[HSE] CsTaP2O8 [P-3]: computed VBM–CBM gap = 5.4 eV
[HSE] CuLaOI2 [P4/nmm]: computed VBM–CBM gap = 3.3 eV
[r2SCAN+rVV10] CaPb2Cl6 [Immm]: computed VBM–CBM gap = 4.1 eV
[GW (G₀W₀@r2SCAN)] Ba4OCl6 [P63mc]: computed VBM–CBM gap = 6.7 eV
[HSE] bismuth sulfide bromide [Pnma]: computed VBM–CBM gap = 2.4 eV; vs measured: band gap = 1.95 eV (experimental value quoted from Springer Materials)
[GW (G₀W₀@r2SCAN)] LiZrPdTl [F-43m], start: r²SCAN: computed VBM–CBM gap = 0.8 eV
[HSE] Ag2PtBr6 [R-3]: computed VBM–CBM gap = 2.1 eV
[r2SCAN+rVV10] LaSbO2I2 [Cm]: computed VBM–CBM gap = 2.7 eV
[DD-r2SCANH with spin-orbit coupling] HgLi2O2 [I4/mmm]: computed VBM–CBM gap = 5.2 eV
[HSE] magnesium dibromide [Ibam]: computed VBM–CBM gap = 5.3 eV; vs measured: MgBr2 (P-3m1): band gap = 8.2 eV
[HSE] LiCa2C3H [P4/mbm]: computed VBM–CBM gap = 2.0 eV
[HSE] Au3K2CsSb2 [R-3m]: computed VBM–CBM gap = 1.3 eV
[HSE] Zr5Sb3I [P63/mcm]: computed VBM–CBM gap = 0.0 eV
[r²SCAN] wurtzite-derived cadmium germanium nitride: computed VBM–CBM gap = 1.4 eV
[HSE] Rh2Ca3O6 [C2/m]: computed VBM–CBM gap = 3.3 eV
[r2SCAN+rVV10] InCl [Fm-3m]: computed VBM–CBM gap = 1.4 eV
[HSE] YOI [P4/nmm]: computed VBM–CBM gap = 4.4 eV
[GGA-PBEsol] GaTbLi2 [Fm-3m] (remark: 4f levels left out): computed VBM–CBM gap = 0.0 eV
[r²SCAN] potassium hexatitanate [C2/m]: computed VBM–CBM gap = 3.1 eV
[r2SCAN+rVV10] VTaO5 [Cmcm]: computed VBM–CBM gap = 1.4 eV
[HSE] Bi2TlNaS4 [C2/m]: computed VBM–CBM gap = 1.0 eV
[HSE] GaBF4 [I-42m]: computed VBM–CBM gap = 5.9 eV
[r²SCAN] lithium zinc antimonide [F-43m]: computed VBM–CBM gap = 0.8 eV
[r²SCAN] HfCuTlSe3 [Cmcm]: computed VBM–CBM gap = 0.7 eV